{"formula": "NbNF₂", "sg": "P2₁/c", "xc": "r2SCAN+rVV10", "volume per atom [Å^3/atom]": 13.8}
{"formula": "zirconium titanium nitride Zr₂TiN₄", "sg": "Pbam", "xc": "r2SCAN", "volume per atom [Å^3/atom]": 11.3}
{"formula": "NbFeSi", "sg": "Pnma", "xc": "r2SCAN", "volume per atom [Å^3/atom]": 13.9}
{"formula": "Bi₄O₄Se₃", "sg": "I4mm", "xc": "r2SCAN+D4", "volume per atom [Å^3/atom]": 27.3}
{"formula": "Sr2BiFeO6", "sg": "Cmc21", "xc": "r2SCAN+U", "volume per atom [Å^3/atom]": 16.3}
{"formula": "Sc-Mn-Ni compound Sc₆MnNi", "sg": "Imm2", "xc": "r2SCAN", "volume per atom [Å^3/atom]": 20.8}
{"formula": "NiAs-type VTe", "xc": "HSE06", "volume per atom [Å^3/atom]": 23.2, "measured": "volume 20.61 Å³/atom (diffraction)"}
{"formula": "scandium indium oxide ScIn₃O₃", "sg": "P1", "xc": "r2SCAN", "volume per atom [Å^3/atom]": 16.7}
{"formula": "Y2CoNi9", "sg": "Immm", "xc": "r2SCAN", "volume per atom [Å^3/atom]": 13.3}
{"formula": "YCuO3", "sg": "P63cm", "xc": "r2SCAN", "volume per atom [Å^3/atom]": 12.2}
{"formula": "hexagonal FeInO3", "sg": "P63/mmc", "xc": "r2SCAN", "volume per atom [Å^3/atom]": 11.7, "measured": "volume 11.67 Å³/atom (296 K, diffraction)"}
{"formula": "Mg₃SbP", "sg": "P2₁2₁2", "xc": "r2SCAN+rVV10", "volume per atom [Å^3/atom]": 25.1}